Calculated properties

formula  symmetry  system  theory  remark  result  expt.
spinel O4SiZn2  -  -  RPBE  -  cell volume per atom 10 Å³/atom  O4SiZn2 (R-3): volume 12.52 Å³/atom (diffraction)
LaAlGe  I41md  at 0.5 GPa  DFT-PBEsol  -  lattice constant a 4.299 angstrom; lattice constant c 14.72 angstrom; ρ 5.824 g/cm³; average nearest-neighbor distance ⟨dNN⟩ 2.721 angstrom; distance from aluminum to the closest atom in its first coordination shell 2.453 angstrom; longest Al bond length in the first coordination shell 2.475 angstrom  LaAlGe (LaPtSi-type tetragonal, I41md) at ambient pressure: a = 4.334, c = 14.81 Å (single crystal, 250 K, single-crystal x-ray diffraction)
ILi  Fm-3m  -  DFT-PBEsol  -  cell volume per atom 26 Å³/atom  volume 27.00 Å³/atom (diffraction)
CsO  Immm  +2.4% biaxial strain in the (001) plane, other dimensions held  BLYP+D3  -  computed energy gap 1.7 eV  -
AlAs2Ga2Sb  I-4m2  -  DFT-PBEsol  -  C33 95.08 GPa; C44 46.40 GPa; isotropic Poisson ratio (VRH) 0.256; Vickers hardness predicted by an empirical model 5.558 GPa; polycrystalline longitudinal sound velocity 4.779 km/s; transverse sound velocity vt of the polycrystalline aggregate 2.736 km/s  -
alpha-Ti  P63/mmc  -0.8% biaxial strain in the (0001) plane  WC  without LO-TO splitting  highest-frequency Γ mode without LO–TO splitting 193 cm-1  -
F8Mg3Zn  Immm  -  PET-OMAD-S (machine-learned potential)  -  frequency of the highest optical mode at Γ in the computed cell 505.3 cm-1; MgF2–ZnF2 mixing energy (P42/mnm endmembers as reference) 2.093 meV per atom  -
rock-salt BrNa  -  +1% uniaxial strain along [001]  DFT-PBEsol  -  cell volume per atom 26 Å³/atom  unstrained BrNa (Fm-3m): volume 26.64 Å³/atom (diffraction)